{"compound": "Cu2Ag3", "space_group": "C2/m, No. 12", "method": "rVV10", "computed Eg [eV]": 0.00}
{"compound": "Ca2Pb", "space_group": "Fm-3m, No. 225", "method": "GGA-PBEsol", "computed Eg [eV]": 0.62, "observed": "Ca2Pb (Pnma): band gap 0.46 eV (temperature dependence of resistivity)"}
{"compound": "SrCr2Sb2", "space_group": "P-3m1, No. 164", "method": "DFT-LDA", "atomic volume [Å³ per atom]": 25.5}
{"compound": "Hf3ZrN2", "space_group": "Amm2, No. 38", "method": "HSE06 hybrid DFT", "ΔHf [eV atom⁻¹]": -1.30}
{"compound": "WGe2", "space_group": "I4/mmm, No. 139", "method": "SCAN", "average DOS within approximately ±0.2 eV of the Fermi level [states/eV per atom]": 0.180, "average electron speed at the Fermi level [10⁵ m/s]": 4.783}
{"compound": "HfTe4", "space_group": "P4/mcc, No. 124", "method": "r2SCAN meta-GGA", "remark": "without LO-TO splitting", "top zone-centre optical mode [cm-1]": 166}
{"compound": "In5AlP4As2", "space_group": "P3m1, No. 156", "system": "on the lattice of In5AlP4Sb2", "method": "GGA-PBEsol", "remark": "without LO-TO splitting", "top zone-centre optical mode [cm-1]": 392}
{"compound": "WIr2", "space_group": "Cmcm", "method": "GGA-PBEsol", "ΔHf [eV atom⁻¹]": -0.31}
{"compound": "TiNb5", "space_group": "C2/m", "method": "LAK", "average DOS within approximately ±0.2 eV of the Fermi level [states/eV per atom]": 1.403}
{"compound": "Ca2AgInSe4", "space_group": "I-42m, No. 121", "method": "r2SCAN meta-GGA", "conduction-band effective mass [m₀]": 0.23}
{"compound": "CsRb2As", "space_group": "Fm-3m, No. 225", "method": "SG4", "ΔHf [eV atom⁻¹]": -0.19}
{"compound": "Hf2PdSb3", "space_group": "P-4m2, No. 115", "method": "PET-MAD-S 1.6 (machine-learned potential)", "atomic volume [Å³ per atom]": 22.2}
{"compound": "Cd3MgSe2Te2", "space_group": "P3m1, No. 156", "method": "GGA-PBEsol", "atomic volume [Å³ per atom]": 30.8}
{"compound": "ZnY3N", "space_group": "Pm-3m, No. 221", "method": "DFT-LDA", "computed Eg [eV]": 0.00}
{"compound": "CaSn2Sb", "space_group": "P4/mmm", "system": "-4.5% biaxial strain in the (001) plane", "method": "r2SCAN meta-GGA", "atomic volume [Å³ per atom]": 26.6}
{"compound": "K3AuI2", "space_group": "I4/mmm, No. 139", "method": "PET-MAD-S 1.6 (machine-learned potential)", "bulk modulus [GPa]": 12}
{"compound": "SnSe", "space_group": "R-3m, No. 166", "method": "rVV10", "remark": "without LO-TO splitting", "top zone-centre optical mode [cm-1]": 193}
{"compound": "Ti2Pt2NiCuAl2", "space_group": "P-4m2, No. 115", "system": "-3% uniaxial strain along [001], other dimensions held", "method": "HSEsol", "average DOS within approximately ±0.2 eV of the Fermi level [states/eV per atom]": 0.364, "ΔE vs. the undeformed cell [meV per atom]": 8.844, "uniaxial stress (+ tensile, − compressive) [GPa]": -6.835}
{"compound": "YAlV2O8", "space_group": "I-4, No. 82", "method": "r2SCAN+D3(BJ)-ATM", "conduction-band effective mass [m₀]": 4.27}
{"compound": "SeO2", "space_group": "P42/mbc", "system": "-2% biaxial strain in the (001) plane", "method": "r2SCAN+D3(BJ)", "unit-cell edge length a [angstrom]": 8.162, "c [angstrom]": 5.083, "crystal density [g/cm^3]": 4.353, "mean NN distance [angstrom]": 1.688, "shortest center-to-vertex distance in the Se coordination polyhedron [angstrom]": 1.630, "d_max from Se to its first coordination shell [angstrom]": 1.804, "observed": "unstrained SeO2 (selenolite, tetragonal, P42/mbc): density 4.161 g/cm³ (299 K, X-ray diffraction); unstrained SeO2 (tetragonal, P42/mbc): a = 8.35, c = 5.05 Å"}
{"compound": "Mg4SSe2Te", "space_group": "C2/m, No. 12", "method": "r2SCAN meta-GGA", "lowest zone-center optical phonon frequency (negative if imaginary) [cm-1]": 85.28}
{"compound": "HfSn2Se6", "space_group": "C2/m, No. 12", "method": "rVV10", "atomic volume [Å³ per atom]": 26.8}
{"compound": "LaCu2P2", "space_group": "I4/mmm, No. 139", "method": "GGA-PBEsol", "remark": "without LO-TO splitting", "top zone-centre optical mode [cm-1]": 289}
{"compound": "SnSi4C5", "space_group": "I-4m2, No. 119", "method": "DFT-LDA", "remark": "doubtful: it includes the strain energy of another functional's geometry", "ΔHf [eV atom⁻¹]": -0.01}